DFT results

In the lab, KNiF3 (Pm-3m) shows a highest zone-centre phonon of 446 cm⁻¹ (cubic perovskite, infrared-active stretching mode, infrared spectroscopy). Calculations on perovskite KNiF3 [Pm-3m] with r2SCAN meta-GGA (remark: doubtful; without LO-TO splitting) yield a highest optical phonon frequency at Γ of 472 cm⁻¹.
As measured, unstrained MgSiN2 (wurtzite-derived orthorhombic, Pna21) has a highest zone-centre phonon of 1026 cm⁻¹ (powder, Raman). Calculations on magnesium silicon nitride [R3m] ((0001) biaxial strain, ε = -1.5%) with PET-OMat-S+D3(BJ) (machine-learned potential) (remark: without LO-TO splitting) yield a highest optical phonon frequency at Γ of 1058 cm⁻¹.
As measured, unstrained SnO2 (rutile, P42/mnm) has a highest zone-centre phonon of 776 cm⁻¹ (single crystal, B2g, Raman). Calculations on rutile tin dioxide [P4$_{2}$/mnm] (sheared by +1.2% between the [001] and [100] axes) with DFT-LDA (remark: without LO-TO splitting) yield a highest optical phonon frequency at Γ of 749 cm⁻¹.
Calculations on titanium nitride ((110) biaxial strain, ε = -0.75%) with PET-OMat-S (machine-learned potential) (remark: without LO-TO splitting) yield a highest optical phonon frequency at Γ of 509 cm⁻¹.
Calculations on HgCdSeTe [P3m1] with DFT (PBE) (remark: without LO-TO splitting) yield a highest optical phonon frequency at Γ of 149 cm⁻¹.
With DFT (PBEsol), we obtain for HgAsSe2 [R-3m] (remark: without LO-TO splitting) a highest optical phonon frequency at Γ of 186 cm⁻¹.
With DFT (PBEsol), we obtain for tin monosulfide [Pnma] (-2% uniaxial strain parallel to [001]) (remark: without LO-TO splitting) a highest optical phonon frequency at Γ of 275 cm⁻¹.
With PET-OMat-S (machine-learned potential), we obtain for ReW$_{3}$ [P4/mmm] (remark: without LO-TO splitting) a highest optical phonon frequency at Γ of 201 cm⁻¹.